Calculated properties

Task: estimate the CHGNet 0.3.0 (machine-learned potential) result for SrCa2Cr3Ni3P6 in F222 (at 9 GPa).
Answer: average volume per atom 14 Å³ per atom

Task: estimate the PET-OMat-S (machine-learned potential) result for MoB (molybdenum monoboride) in #141 (at 10 GPa).
Answer: average volume per atom 10 Å³ per atom
Experiment gives MoB (I41/amd) at ambient pressure a volume of 10.23 Å³/atom (diffraction).

Task: estimate the GGA-PBEsol result for Li2O in Fm-3m.
Answer: average volume per atom 8 Å³ per atom
In the lab, it shows a volume of 8.19 Å³/atom (diffraction).

Q: What does vdW-DF-cx give for BiScNa₂Se₂S₂ in #10?
A: The average volume per atom is 23 Å³ per atom.

Q: What does r²SCAN give for Pt₃Zr₂Mg₂ in #166?
A: The average volume per atom is 19 Å³ per atom.

Task: estimate the r²SCAN result for In₂BeSiN₄ in #121.
Answer: average volume per atom 12 Å³ per atom

Q: What does HSE give for Al₂Cu₆CoAg₃ in #8?
A: The average volume per atom is 14 Å³ per atom.

Task: estimate the SCAN result for HgBe₃Te₄ in #215.
Answer: average volume per atom 25 Å³ per atom

Task: estimate the HSE result for AgCu2Ru5 in Cm.
Answer: average volume per atom 14 Å³ per atom

Task: estimate the r²SCAN result for CdZn₄S₄Te in #87.
Answer: average volume per atom 19 Å³ per atom

Task: estimate the r2SCAN+rVV10 result for RhIrFe₆Ti₈ in #139 (remark: doubtful).
Answer: average volume per atom 13 Å³ per atom

Task: estimate the GGA-PBEsol result for Cs₄F₃Br in #47.
Answer: average volume per atom 32 Å³ per atom

Q: What does GGA-PBEsol give for Ta6AgAu in Pm-3?
A: The average volume per atom is 17 Å³ per atom.

Q: What does HSE give for B2SbAs in Cm (Cm order with 50% unlike pairs)?
A: The average volume per atom is 16 Å³ per atom.

Q: What does SevenNet-0 (machine-learned potential) give for MnBaSb in #129 (remark: not the ground state)?
A: The average volume per atom is 31 Å³ per atom.

Q: What does GGA-PBEsol give for TaHfSi in #189?
A: The average volume per atom is 17 Å³ per atom.